In experiments on ZrO2 (Pca21), a = 5.26, b = 5.068, c = 5.077 Å (diffraction, on the paper's own axes). In experiments on ZrO2 (phase not stated), the density is 6.1 g/cm³ (ceramic, approximate value). Within DFT (r2SCAN), zirconia (space group #29) is found to have a lattice parameter along the a axis of 5.288 Å, a cell length b of 5.076 Å, a lattice parameter c of 5.100 Å, a density ρ of 5.979 g/cm³, an avg. NN distance rNN of 2.070 Å and a shortest interatomic distance of 2.041 Å.

The point defect Ag_Cu in CuCdF4 (space group #140) (1 in every 4 substituted) was studied in DFT-PBE, where its lattice parameter along the a axis equals 5.481 Å, its lattice parameter c equals 10.56 Å, its mean dopant–neighbour distance over the 4 closest atoms equals 2.091 Å and its relative change in volume per atom equals 2.576 %.

Within DFT (r2SCAN), ordered Hf0.75Zr0.25N (space group #221) is found to have a lattice parameter along the a axis of 4.531 Å.

The point defect Al_As in CoMnNa2As2 (space group #115) (1 in every 8 substituted) was studied in DFT-PBEsol (remark: doubtful), where its lattice parameter along the a axis equals 3.902 Å, its lattice parameter c equals 7.012 Å, its mean dopant–neighbour distance over the 4 closest atoms equals 2.406 Å and its relative change in volume per atom equals 1.357 %.